DFT results

triclinic NbPt7 (No. 2); PBEsol; lattice constant a 3.904 Å; lattice constant b 4.827 Å; lattice constant c 7.370 Å; density 19.91 g/cm³; mean distance to the nearest neighbour 2.744 Å; mean distance from Nb to its 12 nearest neighbours 2.765 Å
Mn3Ni2 (P4/mmm), (101) surface, 10.8 Å film; r2SCAN; surface energy 2.02 J/m2
tetragonal PtNi2CuAl4 (No. 99), (110) surface plane, t_film = 10.3 Å; HSE03; density of states within about 0.2 eV of the Fermi level 0.301 states/eV per atom
monoclinic SrIrZnO5 (No. 15), cadmium atom occupying a zinc lattice site (CdZn), 1 in every 4 substituted; optB88-vdW; density of states within about 0.4 eV of the Fermi level 0.615 states/eV per atom; spin polarisation near the Fermi level -4.44 %; net spin moment of the cell 6.11 μB; largest spin moment on one atom 0.739 μB
MnFe7 (I4/mmm), (100) surface, 5.9 Å film; r2SCAN; density of states within about 0.2 eV of the Fermi level 0.842 states/eV per atom; spin polarisation near the Fermi level -58.96 %; largest spin moment on one atom 4.032 μB
tetragonal SrRuGe3 (No. 107), (100) surface plane, t_film = 8.9 Å; r2SCAN; density of states within about 0.2 eV of the Fermi level 0.627 states/eV per atom
triclinic Sr2CaGa2P4 (No. 1); MACE-MPA-0+D3(BJ) (machine-learned potential); formation energy -0.92 eV/atom
rhombohedral Ti2Te2P (No. 166), free-standing 2D crystal, 3-layer; r2SCAN+D3(BJ); cleavage energy 0.45 J/m2
scheelite-type BaWO4 (I41/a); G0W0+BSE; binding energy of the lowest direct exciton 2.046 eV; energy of the lowest bright exciton 5.723 eV; refractive index at 589 nm with excitons 1.851 [lab value: refractive index = 1.84]
HfSe (I41md), (100) surface, 5.3 Å film; PBEsol; surface energy 1.61 J/m2
HfZrN2 (Pmmn), Nb substituting for Hf, 1 in 8; HSE06 (remark: doubtful: it includes the strain energy of another functional's geometry); substitution energy 1.25 eV
hexagonal ScS (No. 194), (10-10) surface plane, t_film = 6.1 Å; PBEsol; density of states within about 0.2 eV of the Fermi level 0.548 states/eV per atom
monoclinic Cs2Tl3I2Br3 (No. 12); PET-MAD-S 1.6+D3(BJ) (machine-learned potential); highest zone-centre vibration of the computed cell 95.97 cm⁻¹; energy of mixing from Cs2Tl3I5 and Cs2Tl3Br5 in the C2/m structure 6.212 meV/atom
hexagonal TaNiSi (No. 189), (10-10) surface plane, t_film = 21.2 Å; HISS (remark: doubtful: it includes the strain energy of another functional's geometry); surface energy 3.07 J/m2
orthorhombic K3H2F (No. 71), (100) surface plane, t_film = 3.9 Å; HSE06; surface energy 0.21 J/m2
hexagonal Hf2GeN (No. 194), (11-20) surface plane, t_film = 4.8 Å; r2SCAN; mean distance to the nearest neighbour 2.269 Å; distance between the film's outermost nuclei 3.150 Å; shortest distance between two atoms 2.068 Å